DFT results

[r²SCAN] YSc3B8 [P6/mmm], N substituting for B (site 1 of 2), 1 in 16: density of states within about 0.4 eV of the Fermi energy = 0.259 states/eV per atom
[LDA] SnGeSb2 [I-42d], Bi substituting for Sn, 25% Bi (remark: doubtful: the k-mesh, or the interpolation on it, may be too coarse): density of states within about 0.4 eV of the Fermi energy = 0.484 states/eV per atom
[GGA-PBEsol] D022 Al₃Zr: density of states within about 0.4 eV of the Fermi energy = 0.359 states/eV per atom
[r²SCAN] AgAl₅ [P2/m, no. 10], Al-site Ti (Ti_{Al}) (next to 1 Ag and 11 Al), 1 in every 30 substituted: density of states within about 0.4 eV of the Fermi energy = 0.372 states/eV per atom
[r²SCAN] C₅Ta₂Zr₃ [R3̄m, no. 166], C-site N (N_{C}) (site 3 of 3), N doping level: 5%: density of states within about 0.4 eV of the Fermi energy = 0.255 states/eV per atom
[GGA-PBEsol] C₃Ta₂Zr [P3̄m1, no. 164], C-site B (B_{C}) (site 2 of 4), 1 in every 18 substituted: density of states within about 0.4 eV of the Fermi energy = 0.274 states/eV per atom
[GGA-PBEsol] AgAuPd₂ [P2/m, no. 10]: density of states within about 0.4 eV of the Fermi energy = 0.567 states/eV per atom
[LDA] Hf2SSe2Te [P3m1], neutral S-on-Hf antisite (next to 3 Se and 3 Te), 24-atom cell: density of states within about 0.4 eV of the Fermi energy = 0.165 states/eV per atom
[GGA-PBE] GdErV2O8 [I-4m2]: density of states within about 0.4 eV of the Fermi energy = 0.376 states/eV per atom, spin polarization ratio near the Fermi energy = -99.92 %, maximum site-projected spin moment = 6.822 μB, alloy formation enthalpy from the I41/amd parent compounds ErVO₄ and GdVO₄ = 2.255 meV per atom
[PW91] CN₂NbTa₂ [Amm2, no. 38] (remark: doubtful: the average over energy may be far from the value at the Fermi level itself, and can even change the other way): density of states within about 0.4 eV of the Fermi energy = 0.240 states/eV per atom
[r2SCAN+SOC] PtAgCu3 [R3m], neutral Pt vacancy, 35-atom cell: density of states within about 0.4 eV of the Fermi energy = 0.356 states/eV per atom
[vdW-DF-C09] Mo₂Te₈TiW [P3m1, no. 156], neutral Ti-on-Mo antisite defect (Ti_{Mo}) (site 1 of 2), 36-site supercell: density of states within about 0.4 eV of the Fermi energy = 0.433 states/eV per atom
[GGA-PBEsol] GePdPt₇Si₇ [Pm, no. 6], neutral Ge-on-Pt antisite defect (Ge_{Pt}) (site 3 of 5), 32-site supercell: density of states within about 0.4 eV of the Fermi energy = 0.286 states/eV per atom
[GGA-PBEsol] half-Heusler MnNiSb [F4̄3m, no. 216], neutral Sb vacancy (V_{Sb}), 24-site supercell: density of states within about 0.4 eV of the Fermi energy = 0.417 states/eV per atom, spin polarization ratio near the Fermi energy = 30.12 %, total spin moment per cell = 31.78 μB, maximum site-projected spin moment = 3.708 μB
[GGA-PBE] GeHfZn₂ [P4/mmm, no. 123]: density of states within about 0.4 eV of the Fermi energy = 0.345 states/eV per atom
[WC] AsP₂V₃ [Cmcm, no. 63]: density of states within about 0.4 eV of the Fermi energy = 0.673 states/eV per atom
[r²SCAN] C₅GeSi₆ [Pmm2, no. 25]: density of states within about 0.4 eV of the Fermi energy = 0.073 states/eV per atom
[GGA-PBEsol] Pt6Ta2Si [P-6]: density of states within about 0.4 eV of the Fermi energy = 0.556 states/eV per atom
[optB88-vdW] O₅VW [Pm, no. 6]: density of states within about 0.4 eV of the Fermi energy = 0.300 states/eV per atom, spin polarization ratio near the Fermi energy = 56.20 %, maximum site-projected spin moment = 0.718 μB
[GGA-PBEsol] BNi₂ [I4/mcm, no. 140], Ni-site Zn (Zn_{Ni}), 1 in every 16 substituted: density of states within about 0.4 eV of the Fermi energy = 0.560 states/eV per atom
[revTPSS] Pd₂Sb₂SeTe [P2₁, no. 4]: density of states within about 0.4 eV of the Fermi energy = 0.424 states/eV per atom
[r²SCAN] Hf₃SSe₄Te [P3m1, no. 156], Te-site Br (Br_{Te}), 1 in every 4 substituted (remark: doubtful): density of states within about 0.4 eV of the Fermi energy = 0.145 states/eV per atom
[r²SCAN] Ge₂Mn₆Sn₄Y [P6/mmm, no. 191]: density of states within about 0.4 eV of the Fermi energy = 0.654 states/eV per atom, spin polarization ratio near the Fermi energy = -23.98 %, maximum site-projected spin moment = 3.075 μB [observed: ordered moment 2.19 μB (hexagonal, Ge on 2c, single crystal, for Mn, 1.5 K, single-crystal neutron diffraction)]
[GGA-PBEsol] ordered Hf₀.₅Ti₀.₅Si₂ [Amm2, no. 38], Si-site Ga (Ga_{Si}) (site 3 of 4), Ga doping level: 25%: density of states within about 0.4 eV of the Fermi energy = 0.293 states/eV per atom